DFT results

rock-salt CsBr (Fm-3m) was studied in PBE+D4+SOC (remark: doubtful: it includes the strain energy of another functional's geometry), where its formation energy equals -1.95 eV/atom. In experiments on CsBr (Pm-3m), the formation enthalpy is -395 kJ/mol (298 K). Within PW91, B2 TiZn (Pm-3m) (remark: doubtful: it includes the strain energy of another functional's geometry) is found to have a formation energy of -0.18 eV/atom. TiSi (Cmmm) was studied in optB88-vdW, where its formation energy equals -0.48 eV/atom. When TiSi (Pnma) is measured, the formation enthalpy is -143 kJ/mol (mass spectrometry). KAlZr2O6 (P4/mmm) was studied in DFT (PBEsol), where its formation energy equals -2.44 eV/atom. NiV2P2O10 (P2_1/c) was studied in PBE+U, where its formation energy equals -2.48 eV/atom. Within MACE-MPA-0+D3(BJ) (machine-learned potential), ordered GaSe0.5S0.5 (P-6m2) (P-6m2 order with 0% unlike pairs) is found to have a formation energy of -0.66 eV/atom. Within PET-OMat-S (machine-learned potential), FeI2 (P-3m1) (remark: doubtful: it includes the strain energy of another functional's geometry) is found to have a formation energy of -0.20 eV/atom. Experiment gives it a formation enthalpy of -104.6 kJ/mol (single crystal, 298.15 K, decomposition equilibrium). Within DFT (PBE), Cs2AuCl4 (I4/mmm) is found to have a formation energy of -1.46 eV/atom. Pd8PI (P-4) was studied in PET-MAD-S 1.6 (machine-learned potential), where its formation energy equals -0.17 eV/atom. Within DFT (PBE), Pt5InAs (P4/mmm) is found to have a formation energy of -0.33 eV/atom. Within r2SCAN meta-GGA, ordered Zr0.5Ti0.5N (P4/mmm) (remark: doubtful: it includes the strain energy of another functional's geometry) is found to have a formation energy of -1.91 eV/atom. Within SevenNet-l3i5 (machine-learned potential), LuScTa2O8 (P2) is found to have a formation energy of -3.24 eV/atom. Within PBEsol+D3(BJ), BaAgBi (P6_3/mmc) (remark: doubtful: it includes the strain energy of another functional's geometry) is found to have a formation energy of -0.65 eV/atom. BiSbSe3 (R3m) was studied in PET-OMAD-S+D3(BJ) (machine-learned potential), where its formation energy equals -0.32 eV/atom. RuCoAl2 (P4/mmm) was studied in PET-OMat-S (machine-learned potential), where its formation energy equals -0.61 eV/atom. Within DFT (PBE), BAlPSb (P3m1) is found to have a formation energy of -0.08 eV/atom.